First-principles data

HSE06 predicts that rhombohedral KN3 in R-3m, rhombohedral has a theoretical band gap of 5.39 eV.
HSE06 predicts that MgCdZn5Se7 in R3m has a theoretical band gap of 2.11 eV.
HSE06 predicts that TaMo2Mn in Immm has a theoretical band gap of 0.00 eV.
HSE06 gives monoclinic GeBiF5 in C2/c, monoclinic (lattice parameters set to SnBiF5 values) a theoretical band gap of 4.02 eV.
PBEsol+DMFT gives tetragonal Ta2PdSb3 in P-4m2, tetragonal a theoretical band gap of 0.00 eV.
r2SCAN gives tetragonal YHfZn2 in P4/mmm, tetragonal a theoretical band gap of 0.00 eV.
HSE06 predicts that Sn4Ge7Si in P3m1 has a theoretical band gap of 0.00 eV.
r2SCAN predicts that orthorhombic Y4GaN5 in Immm, orthorhombic (lattice parameters set to Sc4GaN5 values) has a theoretical band gap of 0.57 eV.
MS1 predicts that rhombohedral BaB2ZrO6 in R-3, rhombohedral has a theoretical band gap of 4.83 eV.
HSE06 gives Cu2GaBTe4 in I-4 (-1% uniaxial strain along [100]) a theoretical band gap of 1.54 eV.
r2SCAN gives cubic ZrCoBi in F-43m, cubic (-2% uniaxial strain parallel to [110]) a theoretical band gap of 1.10 eV.
r2SCAN gives CaCdCu in P4/nmm a theoretical band gap of 0.00 eV.
OFR2 predicts that LaTaGe in P4/nmm has a theoretical band gap of 0.00 eV.
mTASK predicts that tetragonal NaGaO2 in I-42d, tetragonal (biaxially strained by -2% in the (100) plane) has a theoretical band gap of 5.33 eV.
HSE06 predicts that hexagonal Mg3N2 in P6_3/mmc, hexagonal has a theoretical band gap of 2.53 eV. When Mg3N2 (anti-bixbyite, Ia-3) is measured, the band gap is 2.8 eV.
PBEsol+D3(BJ)-ATM gives Sr2GeO4 in I4/mmm a theoretical band gap of 3.03 eV.
PBEsol gives tetragonal MgHgS2 in P-4m2, tetragonal (ε = -3% along [100], all other strain components zero) a theoretical band gap of 1.03 eV.
QSGW gives CaTe in P63/mmc (at 1.5 GPa, started as wurtzite) a theoretical band gap of 3.91 eV. When CaTe (Fm-3m) at ambient pressure is measured, the optical gap is 4.1 eV.
HSE06 predicts that Ba2RuInO6 in Fm-3m (+1% biaxial strain in the (111) plane) (remark: not the ground state) has a theoretical band gap of 2.41 eV.
rVV10 predicts that triclinic ICl3 in P-1, triclinic (under 6 GPa pressure) has a theoretical band gap of 0.97 eV.
SOGGA gives Ba2Mg2O2SeTe in P3m1 a theoretical band gap of 1.97 eV.
HSE06 predicts that monoclinic In2HfBr6 in C2/m, monoclinic has a theoretical band gap of 3.44 eV.
r2SCAN+D3(BJ) predicts that MgAl2O4 spinel in Fd-3m has a theoretical band gap of 6.29 eV.
HSE06 gives 3R-CuGaO2 (under 2.5 GPa pressure) a theoretical band gap of 2.51 eV. When CuGaO2 (R-3m) at ambient pressure is measured, the band gap is 2.55 eV (powder, optical absorption).